Calculated properties

Formula  Space group  System  Theory  Remark  Result  measured
NaCl-type InP  -  -  HSE06 hybrid DFT  -  cell volume per atom 21 Å³ per atom  InP (F-43m): volume 25.27 Å³/atom (diffraction)
Hf1 N4 V2 Zr1  R3m  -  PET-OMat-S (machine-learned potential)  -  G_H 127.1 GPa; isotropic Young's modulus in the Voigt–Reuss–Hill (VRH) scheme 323.9 GPa; C11 390.9 GPa; C12 154.4 GPa; C13 165.4 GPa; C33 402.5 GPa  -
Fe1 I1 O6 Rb1  P312  -  DFT (PBEsol)  doubtful: two programs disagree under PBEsol  ΔH_f -0.9 eV atom⁻¹  -
Co3 Fe2 Ir1 Ti6  I4mm  (110) biaxial strain, ε_∥ = -4.5%, ε_⊥ = 0  DFT (PBEsol)  -  mean nearest-neighbour distance 2.473 Å; shortest Ir–X distance (X in the first shell) 2.528 Å; longest Ir bond length in the first coordination shell 2.538 Å  -